Simulation summary

r2SCAN predicts that BHO4Zn2 in P21 has an energy of formation of -1.84 eV/atom. Experiment gives it a formation enthalpy of -3030 kJ/mol for Zn4B2H2O8 (powder, solution calorimetry in hydrochloric acid).

r2SCAN gives YCu4Al8 in I4/mmm an energy of formation of -0.34 eV/atom.

r2SCAN predicts that AlPdSi in F-43m has an energy of formation of -0.50 eV/atom.

r2SCAN+rVV10 predicts that Ag3SBr in Pm-3m has an energy of formation of -0.16 eV/atom.